DFT results

## (10-10)-oriented V<sub>3</sub>Ag<sub>2</sub>S<sub>6</sub>Se surface (P-62m, No. 189), 14.1 Å thick film
LDA results
density of states within about 0.2 eV of the Fermi energy: 0.292 states/eV per atom

## InZnMg, slab model of the (11-20) surface, ca. 9 Å thick, outermost indium exchanged for thallium
HSE06 results
calculated band-gap energy: 0.00 eV

## HfSeHBr, neutral Hf vacancy in a sheet, 36-atom cell
HSE06 results
calculated largest E<sub>g</sub> near the Fermi energy: 2.127 eV
calculated E<sub>gap</sub> (HOMO-LUMO): 1.147 eV

## (001)-oriented AuNbTi surface (P4/nmm, No. 129), 9.2 Å thick film
PBEsol+DMFT results
maximum long-time d-shell magnetic moment in the paramagnetic phase: 0.241 μB
largest equal-time local magnetic moment of any d shell: 1.747 μB
ratio of the quasiparticle effective mass to the band mass: 1.169

## CuRuSrO<sub>5</sub> (C2/c, No. 15)
r²SCAN+SOC results
density of states within about 0.4 eV of the Fermi energy: 0.648 states/eV per atom

## (100)-oriented GaInTe<sub>3</sub> surface (C2, No. 5), 19.1 Å thick film
HISS+SOC results
remark: doubtful: the cell's symmetry or starting geometry may have kept it from a lower structure
calculated lowest direct bandgap: 1.316 eV

## GaMg<sub>2</sub> (P-62m, No. 189)
PBEsol+D3(BJ) results
density of states within about 0.2 eV of the Fermi energy: 0.371 states/eV per atom

## (10-10)-oriented Rh<sub>2</sub>Mg surface (P6<sub>3</sub>/mmc, No. 194), 8.8 Å thick film
r²SCAN+rVV10 results
surface energy per unit area: 1.94 J m-2

## (100)-oriented NbCs<sub>2</sub>SeCl<sub>5</sub> surface (I4mm, No. 107), 14.6 Å thick film
HSE06 results
E<sub>vac</sub> − E<sub>CBM</sub>: 4.18 eV

## CrGaSe3 (P21/m)
rVV10 results
CBM effective mass: 0.50 mₑ

## GaMoTa<sub>2</sub> (P4/mmm, No. 123), aluminum-on-gallium substitution (AlGa), 1-in-8 replacement
r²SCAN results
ΔE<sub>sub</sub>: 0.03 eV

## beta-molybdenum disilicide
optB86b-vdW results
formation energy: -0.45 eV atom⁻¹
experimental value: MoSi2 (I4/mmm): formation enthalpy -131 kJ/mol (298 K, thermochemical tables)

## NaCl-type zinc selenide
HISS results
Poisson's ratio (Hill): 0.269
longitudinal acoustic velocity (polycrystalline average): 4.764 km s⁻¹
shear sound speed (polycrystalline): 2.679 km s⁻¹
Debye temperature (elastic): 334.2 K
experimental value: ZnSe (F-43m): longitudinal speed of sound 4.37 km/s, transverse speed of sound 2.46 km/s, Debye temperature 273 K; ZnSe (zinc blende, F-43m): Poisson's ratio 0.28

## RhCaSiN (P4/nmm, No. 129)
rVV10 results
calculated band-gap energy: 0.00 eV

## RbUAuSe3 (Cmcm), (110) surface, 7.9 Å film
PBEsol results
mean nearest-neighbor separation: 2.699 Å
slab thickness between the outermost nuclei: 6.688 Å
smallest interatomic separation: 2.444 Å

## HfSi<sub>2</sub>O<sub>6</sub> (C2/c, No. 15)
HSE06 results
formation energy: -3.14 eV atom⁻¹

## In<sub>3</sub>Sc<sub>3</sub>YN<sub>7</sub> (Cm, No. 8), tin-on-indium substitution (SnIn) (site 2 of 3), 1-in-9 replacement
r²SCAN results
calculated largest E<sub>g</sub> near the Fermi energy: 1.754 eV
calculated E<sub>gap</sub> (HOMO-LUMO): 0.000 eV

## (11-20)-oriented Al<sub>3</sub>Ag<sub>4</sub> surface (R3m, No. 160), 4.4 Å thick film
HSE06 results
calculated band-gap energy: 0.00 eV

## MgBaSi (Pnma, No. 62)
mBEEF results
calculated band-gap energy: 0.42 eV

## Zn<sub>8</sub>PtCa<sub>3</sub> (R-3m, No. 166), copper-on-zinc substitution (CuZn) (6-fold site), 1-in-32 replacement
r²SCAN+SOC results
remark: doubtful: it includes the strain energy of another functional's geometry
ΔE<sub>sub</sub>: 0.15 eV

## ZrLaBa<sub>2</sub>O<sub>6</sub> (C2/m, No. 12), neutral zirconium on the barium site (ZrBa), 30-atom simulation cell, with respect to the elemental phases
PBEsol results
formation energy: -4.86 eV

## Al<sub>3</sub>Ti<sub>2</sub> (P4/m, No. 83)
HSEsol results
density of states within about 0.2 eV of the Fermi energy: 0.461 states/eV per atom

## CuIr<sub>3</sub>La<sub>2</sub>P<sub>4</sub> (C222, No. 21), manganese-on-iridium substitution (MnIr) (4-fold site), 1-in-9 replacement
BEEF-vdW results
density of states within about 0.4 eV of the Fermi energy: 0.403 states/eV per atom
spin polarization ratio near the Fermi energy: -7.11 %
net spin magnetic moment per cell: 3.83 μB
largest atomic spin magnetic moment: 3.419 μB

## ordered In<sub>0.5</sub>Ga<sub>0.5</sub>AlSe<sub>3</sub> (Cm, No. 8)
r²SCAN+D3(BJ) results
K<sub>0</sub>: 36 GPa